| Compound | Symmetry | Case | Functional | Remark | Highest phonon wavenumber at q = 0 (without LO–TO splitting) [cm^-1] | measured |
|---|---|---|---|---|---|---|
| Al$_4$Ga$_4$TeSe$_7$ | #156 | - | PET-MAD-S 1.6+D3(BJ) (machine-learned potential) | without LO-TO splitting | 441 | - |
| Ga$_2$In$_5$As$_3$P$_4$ | #160 | - | PBEsol | without LO-TO splitting | 350 | - |
| TiSrF$_6$ | #166 | - | PBEsol | without LO-TO splitting | 619 | - |
| VAl3 | Pm-3m | at 12 GPa | HSE06 | without LO-TO splitting | 427 | - |
| In$_2$Se | #164 | - | HSE03 | without LO-TO splitting | 116 | - |
| BN | #216 | uniaxially strained by -1% along [111] | PBEsol | without LO-TO splitting | 1077 | unstrained BN (F-43m): highest zone-centre phonon 1054 cm⁻¹ |
| GaIn$_4$P$_4$As | #44 | - | PBEsol | without LO-TO splitting | 336 | - |
| SrCaAu2Zn | Imm2 | - | PET-MAD-S 1.6 (machine-learned potential) | without LO-TO splitting | 162 | - |
| BiLu$_2$SbO$_6$ | #146 | (0001) in-plane biaxial strain of +0.5% | r2SCAN | doubtful; without LO-TO splitting | 702 | - |
| VLaNaO$_4$ | #129 | -2.25% [001] uniaxial strain, lateral dimensions fixed | SevenNet-0 (machine-learned potential) | not the ground state; without LO-TO splitting | 890 | - |
| SnPb$_5$S$_5$Se | #156 | (0001) in-plane biaxial strain of +1.2% | PET-MAD-S 1.6 (machine-learned potential) | without LO-TO splitting | 242 | - |
| MnTiBa$_2$O$_6$ | #225 | at the lattice parameters of Ba$_2$ZrMnO$_6$ | PET-OMat-S (machine-learned potential) | without LO-TO splitting | 515 | - |
| AgCu3 | Pmmm | - | PET-OMAD-S (machine-learned potential) | without LO-TO splitting | 236 | - |
| WHf$_3$O$_8$ | #71 | at the lattice parameters of Ir$_3$WO$_8$ | SevenNet-l3i5 (machine-learned potential) | without LO-TO splitting | 900 | - |
| CdI2-type SnSe$_2$ | - | uniaxially strained by +4.5% along [11$\bar{2}$0] | r2SCAN+D3(BJ) | without LO-TO splitting | 244 | - |
| Ga$_2$LiRbS$_4$ | #82 | (100) in-plane biaxial strain of +1% | HSE06 | without LO-TO splitting | 368 | - |